First-principles data

crystal  symmetry  system  method  remark  computed band gap [eV]  observed
NbMoAl6  P4/mmm  -  HSEsol  -  0.00  -
Zr3Se5Te  R3  -4.5% biaxial strain in the (0001) plane, other dimensions held  r²SCAN+D3(BJ)  -  0.00  -
HP1-SiS2  P21/c  +3.6% shear strain between [010] and [100]  r²SCAN+D3(BJ)  -  3.40  -
Pb4Zr3TiO12  P4/mmm  at 2 GPa  r²SCAN  -  2.12  -
C28H16S2  P21/c  at 4.5 GPa  HISS  -  2.29  -
1T-SiTe2  P-3m1  uniaxial strain ε = -3% along [11-20]  HSE06+D3(BJ)  -  0.00  -
Sn5Pb3Si2  Imm2  (010) plane strained biaxially by -1.5%  PBEsol  -  0.00  -
CsPbGeO3F  P-6m2  -  QSGW  -  6.16  -
NaCd2InS4  Cm  with the lattice vectors of AgCd2InS4  HSE12  -  2.71  -
ε-W2C  -  (11-20) plane strained biaxially by +2%  PBEsol  -  0.00  unstrained W2C (orthorhombic, Pbcn): band gap = 0 eV (metallic, no gap)
TiSiC2  P63mc  -  r²SCAN  -  1.21  -
Ca2Al2S2Se3  P-3m1  -  HSE06+D3(BJ)  -  2.15  -
In4AsPSb2  I-4  -  HSE06  -  0.49  -
Cu2ZnSnO4  P-1  C2/m order  HSE06  -  1.82  -
Au3Ni4In2  C2/m  biaxially strained by +2% in the (001) plane, cell otherwise fixed  r²SCAN+SOC  -  0.00  -
Ag2CdGeS3Se  Cm  -  HSEsol  -  1.36  -
face-centered cubic Ar  -  -  HSE06+D3  -  10.19  band gap = 14.2 eV (exciton series limit in absorption and reflection)
C9H7N5  P-1  at p = 3 GPa  DD-r²SCANH  -  5.89  -
Ca3Mg  Cmcm  +1.5% uniaxial strain along [001], other dimensions held  MS-B86bl  -  0.00  -
TiSi2O6  C2  -  LDA  -  4.48  -
Sr2YBiO2Te3  Cm  (001) plane strained biaxially by -2.4%  HSE06  -  2.27  -
Al8C2S7O  Cm  (010) plane strained biaxially by -1.5%  GLLB-SC  -  4.00  -
Ni4Cu3  I4/mmm  -  HISS  -  0.00  -
C10H8Br2Fe  P21  at p = 1 GPa  HSE06+D3(BJ)  -  4.82  -
O  P42/mnm  -  HSE06+D3(BJ)  doubtful: it relaxed to a cell whose proportions differ from the given one's by over 8%  4.10  -
Ti3Ag3Pt2  R-3m  -  r²SCAN  -  0.00  -
AlSe  Fm-3m  with the lattice vectors of InSe  rev-vdW-DF2  -  0.00  -
Ge6SnSe8  R-3  -  r²SCAN+rVV10  -  0.56  -
TiTaV2O6  R3  -  WC  -  0.00  -
Ta2HfS2Se4  P3m1  at 4 GPa  r²SCAN+D3(BJ)  -  0.00  -
C10H12N2  P21/c  at 2 GPa  evGW@r²SCAN  -  6.64  -
Rh7Ag  Fm-3m  -  MS-PBEl  -  0.00  -